When tetragonal Zr<sub>2</sub>PtNi<sub>3</sub>In<sub>2</sub> (space group P-4m2) is calculated with vdW-DF3-opt1, the density of states within about 0.2 eV of the Fermi level is 0.728 states/eV per atom.
We ran MACE-MPA-0 (machine-learned potential) on hexagonal LaF<sub>3</sub> (space group P6<sub>3</sub>/mmc) (under uniaxial strain of +1% in the [0001] direction) and found that its volume is 14.1 Å³/atom. As measured, unstrained LaF3 (P63/mmc) has a volume of 13.70 Å³/atom (diffraction).
We ran PBEsol on rhombohedral Sb<sub>2</sub>S<sub>3</sub> (space group R-3c) (P = 1.5 GPa) (remark: doubtful: it relaxed to a cell whose proportions differ from the given one's by over 8%) and found that its computed smallest direct gap is 0.756 eV. In the lab, Sb2S3 (Pnma) at ambient pressure shows a smallest direct gap of 1.72 eV (single crystal, direct, optical absorption).
We ran B1WC on monoclinic NaZrPO<sub>5</sub> (space group C2/c) and found that its computed band gap is 5.74 eV.
When CuSiF6 (space group P-31c) is calculated with r²SCAN, the volume is 10.5 Å³/atom.
We ran PBEsol on hexagonal NaLuTe<sub>2</sub> (space group P6<sub>3</sub>/mmc) and found that its mean electron effective mass is 0.42 m_e.
We ran AM05 on TiAl3-type Pd<sub>3</sub>In (under uniaxial strain of +1.5% in the [100] direction) and found that its computed band gap is 0.00 eV.
We ran PBEsol on rhombohedral Mn<sub>2</sub>Fe<sub>3</sub>Pt<sub>3</sub> (space group R3m) (P = 6 GPa) and found that its change in volume is -2.883 %.
When orthorhombic Cd<sub>3</sub>In<sub>2</sub>Al (space group Cmmm) (-3.6% (001) biaxial strain, out-of-plane dimension fixed) is calculated with PBEsol (remark: doubtful), the energy relative to the unstrained cell is 25.87 meV/atom.
We ran PET-OMat-S (machine-learned potential) on rhombohedral Mg<sub>4</sub>Pt<sub>2</sub>Ag (space group R-3m) and found that its shear modulus (Hill average) is 32.31 GPa, its Young's modulus (Hill average) is 85.43 GPa, its elastic constant C11 is 127.2 GPa, its elastic constant C12 is 67.48 GPa, its elastic constant C13 is 52.55 GPa and its elastic constant C33 is 121.5 GPa.
When tetragonal Ca<sub>2</sub>ZrS<sub>2</sub>Se<sub>2</sub> (space group I4/mmm) (P = 3 GPa) is calculated with PET-MAD-S 1.6 (machine-learned potential), the volume is 24.8 Å³/atom.
We ran HSE06 on trigonal CdZn<sub>2</sub>SeTe<sub>2</sub> (space group P3m1) and found that its volume is 29.0 Å³/atom.
When hexagonal W<sub>3</sub>Te<sub>4</sub> (space group P6<sub>3</sub>/m) is calculated with HSE06, the density of states within about 0.4 eV of the Fermi level is 0.422 states/eV per atom.
We ran PET-OMat-S (machine-learned potential) on orthorhombic MoCu<sub>2</sub>B<sub>4</sub> (space group Immm) (uniaxially strained by +2.25% along [010], zero transverse strain) and found that its energy relative to the unstrained cell is 4.338 meV/atom and its uniaxial stress, positive in tension is 6.860 GPa.
We ran HISS on C4H16Cl4FeN2 (space group P21/c) (at 0.5 GPa) and found that its computed band gap is 5.16 eV.
We ran PBEsol+D3(BJ) on rock-salt NaF (space group Fm-3m) ((001) in-plane biaxial strain of +0.8%) and found that its mean electron effective mass is 0.55 m_e.
We ran BEEF-vdW on tetragonal VMo<sub>8</sub> (space group I4/mmm) ((001) in-plane biaxial strain of +2.4%) and found that its volume is 16.1 Å³/atom.
We ran HSE06 on orthorhombic Ti<sub>3</sub>Pt<sub>2</sub>NiSi<sub>3</sub> (space group Imm2) and found that its lattice constant a is 4.056 Å, its lattice constant b is 12.16 Å, its lattice constant c is 5.765 Å, its density is 7.903 g/cm³ and its mean distance to the nearest neighbour is 2.440 Å.
We ran HSE06 on InN (space group P42/mnm) (-0.5% biaxial strain in the (001) plane) and found that its volume is 16.1 Å³/atom. In the lab, unstrained InN (P63mc) shows a volume of 15.39 Å³/atom (diffraction).
When C7H4Cl2O (space group P21) (-1.5% biaxial strain in the (001) plane) is calculated with rVV10, the volume is 12.0 Å³/atom. As measured, unstrained C7H4Cl2O (P21) has a volume of 12.56 Å³/atom (120 K, diffraction).
We ran MS1 on tetragonal Ti<sub>2</sub>Au<sub>2</sub>AlTl (space group P-4m2) and found that its hole mass (harmonic mean over directions) is 0.967 m_e.
We ran PBEsol on monoclinic Sr<sub>2</sub>CoB<sub>2</sub>O<sub>6</sub> (space group C2/m) and found that its volume is 11.2 Å³/atom.
We ran HSE06 on orthorhombic Cs<sub>2</sub>Cu<sub>2</sub>ZrTe<sub>4</sub> (space group C222) ((001) in-plane biaxial strain of -0.75%) and found that its lattice constant a is 6.288 Å, its lattice constant b is 15.40 Å, its lattice constant c is 6.366 Å, its density is 5.358 g/cm³, its mean distance to the nearest neighbour is 2.962 Å and its shortest distance from Zr to its first shell of neighbours is 2.723 Å.
We ran r2SCAN+rVV10 on monoclinic Y<sub>4</sub>Hf<sub>3</sub>Zr<sub>3</sub>O<sub>18</sub> (space group Cm) and found that its hole mass (harmonic mean over directions) is 1.335 m_e.